Compound & Space group & Case & Theory & Remark & Result & experiment \\
\hline
Hf$_2$TaNbN$_4$ & P3m1 & neutral V$_{Hf}$ center (site 2 of 2), 32-atom simulation cell & r²SCAN & - & mean outward shift of the defect site's first shell of neighbours 0.069 Å; largest shift of a host atom 0.077 Å & - \\
rutile HfO$_2$ & - & - & PBEsol & - & lattice constant a 4.825 Å; lattice constant c 3.213 Å & - \\
Sr$_2$TiSnO$_6$ & I4/m & neutral Ti$_{Sr}$ center, pure-element reservoirs, 30-atom supercell & r2SCAN+D3(BJ) & doubtful: it includes the strain energy of another functional's geometry & defect formation energy 3.03 eV & - \\
Li$_2$In$_5$Ag & I4/mmm & - & optB88-vdW & doubtful: it includes the strain energy of another functional's geometry & energy of formation -0.13 eV per atom & - \\
WMoSSe$_3$ & P3m1 & neutral V$_{Se}$ center (site 1 of 3), 24-atom simulation cell & rev-vdW-DF2 & - & mean outward shift of the defect site's first shell of neighbours -0.050 Å; largest shift of a host atom 0.062 Å & - \\
Bi2Te3 & - & S substituting for Te (6-fold site) in a sheet, 1 in 21 & HSE06 & - & ionization potential 5.87 eV & - \\
CoNiSi$_2$(100) slab & P2$_1$ & thickness t = 8.8 Å & PBEsol & - & surface energy 2.32 J/m² & - \\
Hf$_3$P$_2$Se$_3$ & P$\bar{6}$2m & - & PET-OMat-S (machine-learned potential) & - & volume 21.0 Å³ per atom & - \\
HfWN$_2$ & P$\bar{6}$m2 & - & PBE & - & bulk modulus 299 GPa & - \\
HfGeSi$_2$O$_8$ & Pmmm & - & PBE & - & mean distance from Hf to its 6 nearest neighbours 2.012 Å & - \\
Li$_2$GeO$_3$ & Cmc2$_1$ & - & HSE06@PBE & - & calculated band gap 5.57 eV & optical gap 6.0 eV \\
Cs2LiVS4 & Fddd & (100) surface, 5.8 Å film & PBE & - & ionization potential 3.34 eV & - \\